Computed values

formula, symmetry, case, method, remark, result, expt.
MnAl2Si, P42/mnm, "gap: own, wavelength: 365, period: 100, width: 30, height: 250", "Meep, on r²SCAN", -, optical transmission through the wire-grid polarizer (WGP) at 365 nm 42 %, -
As5Se8, F-43m, -, r²SCAN+rVV10, -, K0 38 GPa, -
Ba3AlO5, Pnma, temperature: 300, r²SCAN, without scattering by spins, "LTC in the direction of easiest heat flow at 300 K from the phonon Boltzmann equation at the r2SCAN level 1.88 W/(m K); average lattice thermal conductivity κL at 300 K without isotope scattering (Boltzmann transport equation, r2SCAN) 1.71 W/(m K); lattice thermal conductivity along the a axis at 300 K from the Boltzmann transport equation with r2SCAN 1.69 W/(m K); lattice thermal conductivity along the b axis at 300 K (BTE, r2SCAN) 1.88 W/(m K); κL along c at 300 K (r2SCAN-BTE) 1.54 W/(m K)", -
double perovskite calcium magnesium tungstate, -, -, HSE06, -, theoretical minimum direct band gap 4.96 eV, -
spinel zinc cobaltite, -, temperature: 300, r²SCAN+U, -, "κL along c at 300 K (r2SCAN+U, phonon BTE) 61.52 W/(m K)", -
Li4SnSe4, Pmn21, no spin, r²SCANh, -, volume per atom 22.5 Å³/atom, "Li4SnSe4 (Pnma): volume = 22.50 Å³/atom (173 K, diffraction)"
Sc3Bi2Te, I4/mmm, -, r²SCAN, -, E_form -1.00 eV atom⁻¹, -
silver ditungstate, P-1, -, r²SCAN, -, electronic part of the relative permittivity at the r²SCAN level 5.22, -